First-principles data

1. Sc4AlSeS2 (P2/m, no. 10): SevenNet-l3i5 (machine-learned potential) cell volume per atom 19.7 A^3/atom
2. In6P2AsSb3 (P3m1, no. 156): SevenNet-l3i5 (machine-learned potential) B0 43 GPa
3. MgZn4Se2Te3 (R3m, no. 160): r²SCAN heat of formation -0.73 eV/atom
4. CaCu2O3 (Pmmn), +3% uniaxial strain along [100]: PBEsol+DMFT calculated band gap Eg 1.93 eV
5. Pt4NiCu5 (P4/mmm, no. 123), -1% biaxial strain in the (001) plane: GGA-PBEsol (remark: doubtful) average DOS within approximately ±0.2 eV of the Fermi level 1.021 states/eV per atom, spin polarisation in the vicinity of the Fermi level -17.66 %, maximum site-projected spin moment 0.280 μB
6. InAlTe2 (I-42d): evGW0@r²SCAN calculated band gap Eg 2.06 eV
7. GaScN2 (P-3m1, no. 164): r²SCAN+D3(BJ) cell volume per atom 12.1 A^3/atom
8. HfAuMn (I4mm, no. 107), on the lattice of HfPdMn: PET-OMat-S (machine-learned potential) shear modulus (VRH average) 34.03 GPa, E_Hill 88.70 GPa, ν_VRH 0.303
9. Nb2Fe3 (I4/mmm, no. 139): r²SCAN heat of formation 0.04 eV/atom
10. SnBr2 (P-3m1), on the lattice of GeBr2: r²SCAN+rVV10 C33 58.17 GPa, C44 18.24 GPa, ν_VRH 0.363
11. Ga5Al3Se7S (P3m1), at 1 GPa: rev-vdW-DF2 directionally averaged hole effective mass (harmonic mean) 0.306 m_0
12. Cu2CrSnSe4 (I-42m, no. 121): GGA-PBEsol magnetic moment 0.35 μB/atom
13. YCuSnS3 (P21/m, no. 11): MS2 (remark: doubtful: it includes the strain energy of another functional's geometry) heat of formation -1.13 eV/atom
14. Hf5Ga2N3 (R-3m): GGA-PBEsol heat of formation -1.41 eV/atom
15. Ta2WMoN4 (P3m1, no. 156), at 8 GPa: DFT-LDA calculated band gap Eg 0.00 eV
16. C18H10Br2N2O4 (P21/c, no. 14), at 0.5 GPa: r²SCAN+D3(BJ) (remark: doubtful: the cell's symmetry or starting geometry may have kept it from a lower structure) lowest Γ-point phonon frequency excluding acoustic modes (imaginary reported as negative) 29.91 cm^-1
17. Rh2CoBi (I4/mmm, no. 139): r²SCAN B0 167 GPa
18. PdAg (Pmmn): MACE-MPA-0 (machine-learned potential) cell volume per atom 16.6 A^3/atom
19. NiV2S4 (C2/m), on the lattice of NiAl2S4: r²SCAN average DOS within approximately ±0.4 eV of the Fermi level 0.293 states/eV per atom, spin polarisation in the vicinity of the Fermi level 76.15 %, maximum site-projected spin moment 1.821 μB
20. NaPbSeF (P4/nmm, no. 129): PET-MAD-S 1.6 (machine-learned potential) (remark: without LO-TO splitting) maximum zone-center phonon frequency (no LO-TO splitting) 299 cm^-1
21. Re5Ga (Cmmm, no. 65): GGA-PBEsol Debye characteristic temperature from elastic data 280.4 K
22. MnPdSeS3 (Cm), +1.6% uniaxial strain along [010]: SCAN+rVV10 magnetic moment 0.48 μB/atom
23. Ta2PdNi3Al2 (P3m1, no. 156): r²SCAN heat of formation -0.46 eV/atom
24. SnMgSSe, two-dimensional structure, +2.25% biaxial strain in its plane: r²SCAN lowest Γ-point phonon frequency excluding acoustic modes (imaginary reported as negative) 39.47 cm^-1
25. Fe4Ga (I4/m, no. 87): r²SCAN magnetic moment 2.00 μB/atom
26. C20H17N3O3 (P1, no. 1), at 1 GPa: rVV10 unit-cell parameter a 5.302 Å, unit-cell edge length b 8.829 Å, cell parameter along the c axis 9.187 Å, density ρ 1.494 g cm⁻³, mean nearest-neighbor separation 1.146 Å, shortest H nearest-neighbour distance 1.062 Å; vs observed: C20H17N3O3 (P1): a = 5.707, b = 8.886, c = 9.503 Å (single crystal, 293 K, single-crystal X-ray diffraction, on the paper's own axes)
27. Cd2Mg4S5Se (P3m1, no. 156): PBE0 calculated smallest direct gap 2.976 eV
28. HfZr2TiO8 (C222, no. 21), +3% biaxial strain in the (010) plane, other dimensions held: HSE calculated band gap Eg 4.25 eV
29. C6H3F5O3Se (P-1, no. 2): HSE06+D3(BJ) calculated smallest direct gap 4.870 eV
30. C8H6I4 (P-1, no. 2), at 1.5 GPa: r²SCAN+D3(BJ) (remark: without LO-TO splitting) maximum zone-center phonon frequency (no LO-TO splitting) 3187 cm^-1
31. Hf2TiPd4P4 (Pm, no. 6): PET-OMat-S (machine-learned potential) cell volume per atom 16.3 A^3/atom
32. Li2InNiF8 (Cmmm, no. 65): DFT-LDA (remark: doubtful: it includes the strain energy of another functional's geometry) heat of formation -2.60 eV/atom